Calculations on Sb3AsS6 (P21/m) with HSE06+D3(BJ) yield a calculated band gap E_g of 0.73 eV.

With DFT (LDA), we obtain for a Li dopant on an Ag site (Li_{Ag}) in Sr₇Ag₃ (P6₃mc, no. 186) (16.7% Li substitution) a D(E) averaged from about 0.4 eV below to about 0.4 eV above E_F of 0.940 states/eV per atom.

Calculations on a Se dopant on a Si site (Se_{Si}) in stishovite (silicon dioxide) (P4₂/mnm, no. 136) (25% Se substitution) with DFT (LDA) yield a calculated maximum bandgap in the neighbourhood of the Fermi energy of 2.115 eV and a calculated E_LUMO − E_HOMO of 2.115 eV. Experimentally, undoped SiO2 (P42/mnm) has an optical gap of 8.75 eV (single crystal, 290 K, optical absorption threshold).

With DFT-HSE06, we obtain for a Cu dopant on a Cr site (Cu_{Cr}) (site 1 of 2) in trichromium dicarbide (Cmcm, no. 63) (sublattice concentration 1/18) a D(E) averaged from about 0.4 eV below to about 0.4 eV above E_F of 0.446 states/eV per atom.

With DFT-r2SCAN, we obtain for the (110) face of ε-dititanium nitride (thickness t = 10.4 Å) a D(E) averaged from about 0.2 eV below to about 0.2 eV above E_F of 0.723 states/eV per atom.

Calculations on Hf₃Nb₃SnSi (R-3, no. 148) with MACE-MPA-0 (machine-learned potential) yield a θ_D^el of 316.3 K.

Calculations on Sc₄SbTe₃ (I4/mmm, no. 139) with SevenNet-l3i5 (machine-learned potential) yield a formation energy per atom of -1.14 eV per atom.

With DFT-PBEsol, we obtain for the (100) face of SrCuGaN (P4/nmm, no. 129) (thickness t = 7.5 Å) (remark: doubtful) a D(E) averaged from about 0.2 eV below to about 0.2 eV above E_F of 0.271 states/eV per atom.

With DFT-HSE06, we obtain for a (100) film of Mg2Zn2Al (about 13 Å thick (on the ordered crystal's own axes)) a D(E) averaged from about 0.2 eV below to about 0.2 eV above E_F of 0.378 states/eV per atom.

With mBEEF, we obtain for a vanadium dopant on a Pt site (site 1 of 2) in a sheet of TiSnPt₂Se₈ (sublattice concentration 1/6) a total spin magnetic moment of the cell of 1 μB and a highest spin moment of any atom of 1.476 μB.

Calculations on the (110) surface of MnP-type PdSi (Pnma) (5.8 Å film) with DFT-PBEsol yield a work function φ of 4.77 eV.

With HLE17, we obtain for Ga₃Al₅P₄As₄ (P1, no. 1) a calculated maximum bandgap in the neighbourhood of the Fermi energy of 2.029 eV and a calculated E_LUMO − E_HOMO of 2.029 eV.

Calculations on K₂MnI₅ (I4mm, no. 107) with DFT-PBEsol yield a hole conductivity effective mass (directional harmonic mean) of 0.898 mₑ, an elastic stiffness c11 of 18.50 GPa, an elastic stiffness c12 of 13.44 GPa, an elastic stiffness c13 of 9.90 GPa, an elastic stiffness c33 of 11.24 GPa and an elastic stiffness c44 of -1.17 GPa.

With DFT-PBEsol, we obtain for the (110) face of CaYPt₂ (Fm-3m, no. 225) (thickness t = 7.3 Å) a work function φ of 3.26 eV.

With PET-OMAD-S (machine-learned potential), we obtain for ScPdAuZn (F-43m, no. 216) (remark: without LO-TO splitting) a highest-frequency Γ mode without LO–TO splitting of 230 cm^-1.

With SOGGA, we obtain for the (010) surface of KNaTl2O2 (Cm) (7.1 Å film) (remark: doubtful: it includes the strain energy of another functional's geometry) a surface energy σ of 0.27 J/m2.

Calculations on the (110) face of AcOH (F-43m, no. 216) (thickness t = 4.1 Å) with DFT-PBEsol yield an E_vac − E_VBM of 4.14 eV.

Calculations on the (11-20) face of Sc₃HfSn₂C₂ (P3m1, no. 156) (thickness t = 5.0 Å) with HISS yield a work function φ of 3.19 eV.

Calculations on neutral Sn on the Pt site (Sn_{Pt}) (site 2 of 3) in Ba₂Pt₄Ga₃Sn (P-4m2, no. 115) (30-atom host supercell, chemical potentials taken from the elemental phases) with DFT-r2SCAN yield an energy of formation of 1.21 eV.

Calculations on a Cu dopant on a Ni site (Cu_{Ni}) (site 6 of 6) in Co₅Pt₃Ni₆ (P3m1, no. 156) (16.7% Cu substitution) with rev-vdW-DF2 yield a D(E) averaged from about 0.4 eV below to about 0.4 eV above E_F of 1.151 states/eV per atom, a degree of spin polarisation around E_F of -62.48 %, a total spin magnetic moment of the cell of 12.1 μB and a highest spin moment of any atom of 1.766 μB.

Calculations on the (11-20) face of CsAgSnCl₆ (P312, no. 149) (thickness t = 10.2 Å) with DFT-HSE06 yield a calculated band gap E_g of 2.69 eV.

With DFT (LDA), we obtain for Ge substituting for Si in PuSi (Pnma) (25% Ge) a D(E) averaged from about 0.4 eV below to about 0.4 eV above E_F of 2.928 states/eV per atom, a degree of spin polarisation around E_F of 80.45 %, a total spin magnetic moment of the cell of 22.7 μB and a highest spin moment of any atom of 4.924 μB.

With r2SCAN+rVV10, we obtain for MoSn4S10 (C2/m) a formation energy per atom of -0.59 eV per atom.

Calculations on LaLuO3 (R-3) with DFT-PBEsol yield a formation energy per atom of -3.52 eV per atom.

With optB88-vdW, we obtain for the neutral Sn self-interstitial (Snᵢ) in La₈Sn₅P (I-4, no. 82) (supercell size: 28 atoms) a D(E) averaged from about 0.4 eV below to about 0.4 eV above E_F of 0.810 states/eV per atom.

With DFT-PBEsol, we obtain for the neutral Ti self-interstitial (Tiᵢ) in TiNbF₆ (Fm-3m, no. 225) (supercell size: 32 atoms) a total spin magnetic moment of the cell of 16 μB and a highest spin moment of any atom of 2.137 μB.

With DFT-r2SCAN, we obtain for Ga2NAs (R3m) a D(E) averaged from about 0.2 eV below to about 0.2 eV above E_F of 0.109 states/eV per atom.

Calculations on the (101) surface of Ag4Sn (I4/m) (3.5 Å film) with SevenNet-l3i5 (machine-learned potential) yield a surface energy σ of 0.83 J/m2.

Calculations on a Ga dopant on an Al site (Ga_{Al}) in Y₃ZnAl₂ (P4/mmm, no. 123) (sublattice concentration 1/8) with r2SCAN+rVV10 (remark: doubtful: it includes the strain energy of another functional's geometry) yield a substitutional energy of -0.38 eV.

With DFT-PBEsol, we obtain for the (010) face of Nb₂Co₃Ag (Ama2, no. 40) (thickness t = 8.3 Å) a surface energy σ of 2.31 J/m2.

With PET-MAD-S 1.6 (machine-learned potential), we obtain for the (001) face of Cs₂BaI₄ (C2/m, no. 12) (thickness t = 9.3 Å) a surface energy σ of 0.12 J/m2.

With DFT-r2SCAN, we obtain for a P dopant on a Ga site (P_{Ga}) (site 2 of 2) in beta-digallium triselenide (Cc, no. 9) (sublattice concentration 1/12) a substitutional energy of 2.62 eV.